NiHf (P21/m)
functional: HSE06 hybrid DFT
remark: without LO-TO splitting
ω_max(Γ): 219 cm-1

Sr2Mn2OTe2F2 (I4/mmm)
functional: HSE06 hybrid DFT
volume per atom: 20.4 A^3/atom

L12 Pt3Cd, on the lattice of Pt3In
functional: r2SCAN+rVV10
DOS within ~0.2 eV of E_F: 0.890 states/eV per atom
mean Fermi speed: 4.477 10⁵ m/s

intermetallic TiPtCu2 (I4/mmm)
functional: PET-OMAD-S (machine-learned potential)
Hill shear modulus: 61.46 GPa
E_Hill: 164.8 GPa
C11: 245.2 GPa
C12: 170.7 GPa
C13: 135.4 GPa
C33: 204.4 GPa

GaAl2BAs4 (Pm)
functional: DFT (PBEsol)
volume per atom: 20.2 A^3/atom

BaCaBiPO6 (R3)
functional: DFT (PBEsol)
m_h* (harmonic average over directions): 1.671 m₀
Hill shear modulus: 52.00 GPa
E_Hill: 138.4 GPa
C11: 223.7 GPa
C12: 105.1 GPa

Sn3MnO (Pm-3m)
functional: r2SCAN meta-GGA
DOS within ~0.2 eV of E_F: 0.411 states/eV per atom
spin polarisation near the Fermi level: -18.19 %
largest single-site spin moment (m_max): 4.640 μB

scandium titanium oxide (Sc2Ti2O7) (C2/m)
functional: evGW0@PBEsol
calculated minimum vertical band gap: 6.598 eV

intermetallic SrCaAgBi (F-43m), on the lattice of SrCaAgSb
functional: HSE06 hybrid DFT
calculated minimum vertical band gap: 0.225 eV

barium erbium bismuth oxide (Ba2ErBiO6) (Fm-3m)
functional: r2SCAN meta-GGA
volume per atom: 15.8 A^3/atom

HfZr2Ti3Nb3Pd3 (Cmm2)
functional: r2SCAN meta-GGA
DOS within ~0.4 eV of E_F: 0.919 states/eV per atom
highest zone-center phonon frequency of the computed cell: 248.9 cm-1
mixing energy relative to HfTiNbPd and ZrTiNbPd in the P4mm structure: 0.440 meV atom⁻¹

cobalt tin iodide (CoSn2I6) (C2/m)
functional: SCAN+rVV10
remark: doubtful: it includes the strain energy of another functional's geometry
enthalpy of formation: -0.59 eV per atom

intermetallic TaFeCoPb (F-43m)
functional: HSE06 hybrid DFT
magnetic moment per atom: 0.67 μB per atom

scandium copper oxide (ScCuO2) (P-42_1m)
functional: HSE06 hybrid DFT
calculated E_g: 2.38 eV
lab value: ScCuO2 (phase not stated): optical gap = 3.3 eV

GeS (Cmc2_1)
functional: HSE06 hybrid DFT
calculated minimum vertical band gap: 1.595 eV
lab value: GeS (Pnma): smallest direct gap = 1.6 eV (single crystal, room-temperature absorption)

K2Mg2Si2O7 (P-31m), at 3 GPa
functional: SCAN
volume per atom: 11.0 A^3/atom

Zr5GeTa2C2 (I4/mmm)
functional: r2SCAN+SOC
volume per atom: 18.0 A^3/atom

Ta4GeSiN2 (P-6m2)
functional: DFT (PBEsol)
B_0: 237 GPa

Ga3AlBSb5 (Imm2)
functional: PET-OMAD-S (machine-learned potential)
volume per atom: 26.2 A^3/atom

tungsten indium gallium oxide (W2InGaO8) (Imm2)
functional: DFT (PBEsol)
volume per atom: 11.3 A^3/atom

intermetallic VMn3 (Pm-3m)
functional: SevenNet-0 (machine-learned potential)
volume per atom: 11.3 A^3/atom

intermetallic Ir2Au (I4/mmm)
functional: HSE06 hybrid DFT
remark: without LO-TO splitting
ω_max(Γ): 204 cm-1

CsNaS (P63/mmc)
functional: DFT-LDA
enthalpy of formation: -1.14 eV per atom

In2Al2N3As (Pmm2)
functional: HSE03
wavenumber of the lowest-lying optical phonon at the Brillouin zone centre (negative if imaginary): 70.32 cm-1

intermetallic ScMoV4 (F-43m)
functional: r2SCAN meta-GGA
cell length a: 7.130 Å
density: 6.316 g cm⁻³
⟨d_NN⟩: 2.660 Å

Mg2GeSi (Amm2)
functional: DFT-LDA
DOS within ~0.2 eV of E_F: 0.328 states/eV per atom

intermetallic YIr2Zn (R3m)
functional: optB86b-vdW
DOS within ~0.2 eV of E_F: 0.670 states/eV per atom
mean Fermi speed: 3.179 10⁵ m/s

CuPF6 (Fm-3m)
functional: PET-MAD-S 1.6 (machine-learned potential)
volume per atom: 14.0 A^3/atom

ZrS3 (P21/m), -3.6% biaxial strain in the (001) plane
functional: rev-vdW-DF2
strain energy: 26.11 meV atom⁻¹
average in-plane normal stress (+ tensile, − compressive): -5.929 GPa

hafnium tin platinum selenide (Hf2SnPtSe8) (P2/m)
functional: rVV10
DOS within ~0.4 eV of E_F: 0.284 states/eV per atom
Hill shear modulus: 17.37 GPa
E_Hill: 45.13 GPa
Poisson's ratio (Hill): 0.299

rhombohedral perovskite CsGeBr3
functional: HSE06 hybrid DFT
volume per atom: 37.9 A^3/atom

intermetallic Hf2WGa3 (R-3m), on the lattice of Hf2WAl3
functional: DFT-LDA
DOS within ~0.2 eV of E_F: 0.547 states/eV per atom